First-principles data

DFT-HSE06 predicts that MnTaO4 [P-1] has a calculated min. direct gap of 3.03 eV.
DFT-r2SCAN predicts that a (11-20)-oriented AlMn3V2 surface [P-3m1, trigonal] has a work function φ of 4.60 eV.
G₀W₀@r2SCAN predicts that Nb2SrRbO6 [P4/mmm, tetragonal] has a band narrowing at E_F from r2SCAN to G0W0 of 8 %, a G0W0 occupied bandwidth (r2SCAN starting point) of 0.65 eV and a G0W0 quasiparticle weight at the Fermi level (r2SCAN starting point) of 0.633.
r2SCAN+rVV10 gives WVTa [Imma, orthorhombic] a bulk modulus B_0 of 248 GPa.
DFT-PBEsol predicts that TmZr2Sn [Cmcm] has an ω_ln of 13.5 meV and an electron–phonon coupling constant times mean square phonon energy of 66 meV².
DFT-r2SCAN gives the (10-12) surface of ScCu3Al2 [P-3m1] a work function φ of 3.92 eV.
the bands' velocities (r2SCAN, with PBEsol's spin-orbit correction) predicts that KAgSn3 [I4mm] has a r2SCAN plasma energy including any spin-orbit correction of 4.59 eV.
DFT-r2SCAN gives Co6Zr2B [Fm-3m, cubic] a bulk modulus B_0 of 210 GPa.
an optimally tuned hybrid with spin-orbit coupling gives Al2Mg2Se5 [P-3m1, trigonal] a calculated bandgap of 2.69 eV.
DFT-HSE06 gives zircon-type TiSiO4 a calculated min. direct gap of 4.45 eV.
HSE06 with spin-orbit coupling where it matters, averaged at 300 K gives ZrSe3 [P21/m, monoclinic] a direction-averaged hole mass from HSE06 of 0.54 m_0.
DFT-r2SCAN predicts that a (101)-oriented Y2C2Te surface [C2/c, monoclinic] has a work function φ of 3.08 eV.
r2SCAN+U predicts that hollandite TiO2 [I4/m] has a V/N of 12.9 A^3/atom. When TiO2 (P42/mnm) is measured, the volume is 10.40 Å³/atom (diffraction).
DFT-r2SCAN predicts that Cu3Ga3SnSe8 [P-4] (temperature: 300) has a phonon thermal conductivity along the c axis at 300 K from r2SCAN Boltzmann transport calculations of 5.10 W m-1 K-1.
r2SCAN+rVV10 gives Al3FeHo2 [R-3m, rhombohedral] (remark: 4f moments left out) a largest atomic magnetic moment of 2.78 μB, a magnetization of 0.26 T, an unsigned degree of spin polarisation at E_F of 21 % and an E(lowest non-FM order) − E(FM) of 17 meV per magnetic atom.
r2SCAN+rVV10 predicts that CaZnF4 [I41/a] has a V/N of 12.4 A^3/atom. Experimentally, CaZnF4 (I41/a) has a volume of 13.00 Å³/atom (diffraction).
DFT-HSE06 gives Mg2PN3 [Cmc21] a calculated min. direct gap of 5.80 eV.
first-order quasi-harmonic phonons in HSE06 (with r2SCAN's k-mesh correction) predicts that MgCu2SiSe4 [Pmn21, orthorhombic] has a mean atomic volume at 300 K from the HSE06 hybrid functional with lattice vibrations included of 22.56 A^3/atom and a proportion of the positive thermal expansion contribution cancelled by negative-Grüneisen phonons at 300 K in HSE06 of 7 %. In the lab, MgCu2SiSe4 (Pmn21) shows a volume of 21.98 Å³/atom (293 K, diffraction).
DFT-r2SCAN predicts that Sc2SiSe [Cmcm, orthorhombic] has a net magnetization of 0.00 μB/atom.
DFT-r2SCAN gives KRbCO3 [C2/c, monoclinic] a net magnetization of 0.00 μB/atom.
DFT-HSE06 predicts that Ba2Sr5B4S13 [C2/c] has a V/N of 24.0 A^3/atom.
DFT-r2SCAN predicts that SnCu2La2 [Cmmm, orthorhombic] has a V/N of 24.5 A^3/atom.
rev-vdW-DF2 predicts that AuAsS [P21/m, monoclinic] has a calculated bandgap of 0.00 eV.
DFT-r2SCAN gives Pd6PaLi [Fm-3m, cubic] a volumetric mass density of 11.38 g/cm³, a formation energy with respect to competing phases of 37 meV atom⁻¹, a cohesive energy of 4.67 eV atom⁻¹ and a Fermi-level density of states of 0.35 per eV per atom.